First-principles data

According to r²SCAN, Sc4BiSbSe2 (P2/m) has a Sc 3d partial density of states at the Fermi level per eV per Sc atom of 0.84, a Bi 6s partial density of states at the Fermi level per eV per Bi atom of 0.004, a Bi 6p partial density of states at the Fermi level per eV per Bi atom of 0.13, a Sb 5s partial density of states at the Fermi level per eV per Sb atom of 0.005, a Sb 5p partial density of states at the Fermi level per eV per Sb atom of 0.098 and a Se 4p partial density of states at the Fermi level per eV per Se atom of 0.051.
At the r2SCAN+rVV10 level, NaCaScCl6 (P-31c) shows a density of states effective mass for electrons of 20 m_0, a conduction band effective density of states Nc at 300 K of 2.3e+21 cm⁻³, a CB1–CB2 separation of 0.00 eV, a valence-band hole effective mass of 2.7 m_0, a density of states effective mass of holes of 4.2 m_0 and an effective DOS Nv (T = 300 K) of 2.2e+20 cm⁻³.
According to r2SCAN+U+rVV10, Rb3NaNi2Cl9 (P-3m1) has a local magnetic moment on Ni of 1.53 Bohr magnetons.
According to r2SCAN+rVV10, C32H24N2O2 (C2) has a formation energy of -0.04 eV/atom.
According to r2SCAN+rVV10, Rb2Au2ZrSe4 (C222) has a me* of 0.28 m_0.
At the r2SCAN shifted to the HSE06 gap level, Ca3CrN3 (Cmcm) shows a refractive index n along [100] at λ = 589 nm of 2.62, a refractive index nb at 589 nm of 3.13 and a nc(589 nm) of 3.87.
According to r²SCAN, Sc3Au2Ga (P4/mmm) has a lightness (L*) of 75, an a* (CIELAB colour) of 2, a b* (CIELAB color) of 6 and a chroma (C*ab) of 6.
At the r²SCAN level, LaMgN3 (P-1) shows a stiffness coefficient c24 of -2.5 GPa, a stiffness coefficient c25 of 2.1 GPa, a stiffness coefficient c26 of -0.6 GPa, a stiffness coefficient c34 of -7.8 GPa, a stiffness coefficient c35 of -11.7 GPa and a stiffness coefficient c36 of -7.8 GPa.
According to r2SCAN+rVV10, Ag3ReBr2Cl6 (C2/m) has a Drude plasma frequency of 1.32 eV, a Fermi-surface rms average of vF of 2.23 ×10⁵ m/s, an interconnect figure of merit ρλ of 69.0 ×10⁻¹⁶ Ω m², a smallest principal plasma frequency of 0.64 eV, a plasma frequency along the direction where it is highest of 1.79 eV and a ρ0λ along the best axis of 41.9 ×10⁻¹⁶ Ω m².
According to r²SCAN, Ta2FePt (P4/mmm) has a formation energy of -0.29 eV/atom.
According to HSE, Cs2Nb4O11 (Imma) has a computed minimum direct band gap of 4.66 eV and a computed E_gap with SO coupling of 4.57 eV. In the lab, Cs2Nb4O11 (orthorhombic antiferroelectric low-temperature phase, Pnna) shows a band gap of 3.55 eV (single crystal, 300 K, spectroscopic ellipsometry). In the lab, Cs2Nb4O11 (pyrochlore-like) shows a band gap of 3.7 eV.
According to r²SCAN, Tl3ZrF7 (R3m) has an energy above hull (E_hull) of 5 meV per atom, an E_coh per atom of 4.57 eV/atom, a volumetric mass density of 6.69 g/cm3 and an energy of formation including the spin-orbit interaction of -2.870 eV/atom.